{"formula": "Nb3MoN4", "sg": "Pmm2", "xc": "DFT (PBEsol)", "density of states N(E) averaged over approximately EF ± 0.4 eV [states/eV per atom]": 0.250}
{"formula": "CaF2-type CoSi2", "case": "(111) face, t_film = 15.5 Å", "xc": "DFT (PBE)", "work function φ [eV]": 5.1, "measured": "CoSi2 (Fm-3m): work function = 4.55 eV (polycrystal)"}
{"formula": "Bi2O2Se", "sg": "I4/mmm", "case": "neutral O vacancy (VO), 25-site supercell", "xc": "DFT (PBE)", "theoretical width of the largest electronic gap close to EF [eV]": 0.599, "theoretical energy of the lowest unoccupied state relative to the highest occupied state [eV]": 0.599}
{"formula": "AlBP2", "sg": "C2/m", "case": "(100) face, t_film = 17.7 Å", "xc": "DFT (PBEsol)", "work function φ [eV]": 5.3}
{"formula": "As4In7Sb3", "sg": "P1", "case": "Si incorporated on the Sb sublattice (SiSb) (site 1 of 2), 1 out of 6", "xc": "r2SCAN meta-GGA", "lattice constant a [angstrom]": 6.266, "lattice constant b [angstrom]": 7.673, "c-axis lattice parameter [angstrom]": 9.883, "⟨dNN⟩ (dopant site, 4-fold coordination) [angstrom]": 2.593, "ΔV/V (per-atom volumes) [%]": -2.087}
{"formula": "HgLi3", "sg": "Fm-3m", "xc": "DFT (PBE)", "density of states N(E) averaged over approximately EF ± 0.2 eV [states/eV per atom]": 0.421, "mean Fermi velocity ⟨vF⟩ [10⁵ m/s]": 7.906}
{"formula": "ScGe2SbSe5", "sg": "P3m1", "xc": "DFT (PBE)", "orientationally averaged effective hole mass (harmonic average) [m_e]": 0.806}
{"formula": "antifluorite GeMg2", "sg": "Fm-3m", "case": "neutral Ge vacancy (VGe), 24-site supercell", "xc": "DFT (PBEsol)", "remark": "doubtful: the moment doesn't fit the electron count, so bands are partly filled on this k-mesh", "net spin magnetization integrated over the cell [μ_B]": 0.814, "largest local magnetic moment (spin contribution) [μ_B]": 0.014}
{"formula": "CdCl2", "sg": "R-3m", "case": "2D slab, 4 ML", "xc": "HSE06 hybrid DFT", "theoretical VBM–CBM gap [eV]": 4.8, "measured": "bulk CdCl2 (R-3m): band gap = 6.4 eV (single crystal, near-normal-incidence reflectance)"}
{"formula": "N2ScY", "sg": "P4/mmm", "case": "(110) face, t_film = 7.1 Å", "xc": "PET-OMat-S (machine-learned potential)", "surface energy per unit area [J/m²]": 1.0}
{"formula": "trigonal Te", "sg": "P3_121", "case": "neutral monovacancy (VTe), 27-site supercell, all Δμ = 0 relative to the elemental phases", "xc": "PBEsol+D3", "remark": "doubtful: it includes the strain energy of another functional's geometry", "E_f [eV]": 1.3, "measured": "Te (P3121): vacancy formation energy = 0.8 eV (single crystal, approximate, from quenched-in acceptor concentration attributed to vacancies, quenching)"}
{"formula": "BaGaMg14", "sg": "Amm2", "xc": "DFT-LDA", "density of states N(E) averaged over approximately EF ± 0.4 eV [states/eV per atom]": 0.479}
{"formula": "Br2Cr", "sg": "C2/m", "case": "2D slab, 1 monolayer", "xc": "DFT-LDA", "remark": "not the ground state", "E_vac − E_CBM [eV]": 4.8}
{"formula": "CoPd", "sg": "R-3m", "case": "(11-20) surface, 9.2 Å film", "xc": "DFT (PBEsol)", "remark": "doubtful", "spin polarization P close to the Fermi level [%]": -69.05}
{"formula": "Zr2Ni", "sg": "I4/mcm", "case": "(101) surface, 6.0 Å film", "xc": "DFT (PBE)", "density of states N(E) averaged over approximately EF ± 0.2 eV [states/eV per atom]": 1.189}
{"formula": "InN", "case": "(110) film, about 8 Å thick, with Ti for the outermost In", "xc": "RPBE", "density of states N(E) averaged over approximately EF ± 0.2 eV [states/eV per atom]": 0.461, "spin polarization P close to the Fermi level [%]": 66.49, "largest local magnetic moment (spin contribution) [μ_B]": 0.412}